{"formula": "AgCrP2S6", "sg": "R3", "experimental value": "AgCrP2S6 (P2/c): optical gap = 1.32 eV (300 K, absorption onset from transmission and reflection)", "xc": "DFT-r2SCAN", "calculated band gap [eV]": 1.3}
{"formula": "Y3AgCuAuTe6", "sg": "P3", "xc": "DFT-HSE06", "calculated band gap [eV]": 1.5}
{"formula": "Al5Ga2P5S3", "sg": "Pmc2_1, no. 26", "xc": "an optimally tuned hybrid with spin-orbit coupling", "calculated band gap [eV]": 3.3}
{"formula": "Li5Si2B12", "sg": "P-1", "xc": "DFT-HSE06", "calculated band gap [eV]": 0.0}
{"formula": "SnZn3", "sg": "Fm-3m, no. 225", "xc": "DFT-r2SCAN", "calculated band gap [eV]": 0.0}
{"formula": "Sn19Zn4Ba4", "sg": "I-43m, no. 217", "xc": "DFT-HSE06", "calculated band gap [eV]": 0.4}
{"formula": "CaSc4B4ON2", "sg": "P-3m1", "xc": "DFT-PBEsol", "calculated band gap [eV]": 0.0}
{"formula": "W6HgO18", "sg": "P6, no. 168", "xc": "DFT-HSE06", "calculated band gap [eV]": 0.9}
{"formula": "Sn12Ga4K4Ge7", "sg": "P-43n, no. 218", "xc": "DFT-HSE06", "calculated band gap [eV]": 1.1}
{"formula": "Lu3C2", "sg": "P-3m1, no. 164", "xc": "r²SCAN+D4", "calculated band gap [eV]": 0.0}
{"formula": "V11RuSi4", "sg": "I-42m", "xc": "DFT-r2SCAN", "calculated band gap [eV]": 0.0}
{"formula": "AlLiNaBTe4", "sg": "I-4, no. 82", "xc": "B3LYP", "calculated band gap [eV]": 3.1}
{"formula": "InAl4As5", "sg": "I-4m2", "xc": "DFT-HSE06", "calculated band gap [eV]": 2.0}
{"formula": "strontium orthosilicate (Sr2SiO4)", "sg": "C2/c, no. 15", "xc": "DFT-HSE06", "calculated band gap [eV]": 5.8}
{"formula": "Rh2Ba3F12", "sg": "Pn-3m, no. 224", "xc": "r²SCAN+rVV10", "calculated band gap [eV]": 2.7}
{"formula": "Bi2CdK4", "sg": "R-3m, no. 166", "xc": "DFT-r2SCAN", "calculated band gap [eV]": 0.7}